| formula | symmetry | functional | bulk modulus [GPa] | experiment |
|---|---|---|---|---|
| Mn2Rh | Cmcm, no. 63 | r2SCAN meta-GGA | 135 | - |
| Sc6Se5 | C2/m, no. 12 | r2SCAN meta-GGA | 78 | - |
| Gd2Zr2O7 | Fd-3m | r2SCAN meta-GGA | 177 | bulk modulus = 156 GPa (powder) |
| PrTa3O9 | P21/m | r2SCAN meta-GGA | 145 | - |
| TlCuThSe3 | Cmcm, no. 63 | r2SCAN meta-GGA | 34 | - |
| Sr3Pd3In | Cmcm | r2SCAN meta-GGA | 49 | - |
| CsTeSe3 | P21/c | r²SCAN+rVV10 | 19 | - |
| RbLiCdSe2 | I-4m2, no. 119 | r2SCAN meta-GGA | 24 | - |
| Sc6AsS3 | P21/m | r2SCAN meta-GGA | 88 | - |
| AuCu3-type MgPd3 | - | r2SCAN meta-GGA | 144 | - |
| Pd6Ag3Te | P21/m, no. 11 | r2SCAN meta-GGA | 136 | - |
| Cu3As | Pm-3m | r2SCAN meta-GGA | 139 | - |
| NiIrSi | Pnma, no. 62 | DFT-LDA | 275 | - |
| Ca2YSe3 | P-3m1 | r2SCAN meta-GGA | 62 | - |
| Hf3O | R-3c, no. 167 | r2SCAN meta-GGA | 158 | - |
| Heusler ScPd2In | - | r2SCAN meta-GGA | 133 | - |
| Na3Sn4S8 | C2/m, no. 12 | r²SCAN+rVV10 | 35 | - |
| K2Th2S5 | Cmce, no. 64 | r²SCAN+rVV10 | 49 | - |
| GdCo3Si2 | Imma | r2SCAN meta-GGA | 179 | - |
| ZnAlAsS | R3m, no. 160 | r2SCAN meta-GGA | 74 | - |
| In3Se2S2 | C2/m, no. 12 | r²SCAN+rVV10 | 53 | - |
| V2Si2O7 | Fd-3m | r2SCAN meta-GGA | 283 | - |
| SrRh3Si2 | Imma, no. 74 | r2SCAN meta-GGA | 157 | - |
| Li4(OH)3Cl | P21/m, no. 11 | r²SCAN+rVV10 | 27 | - |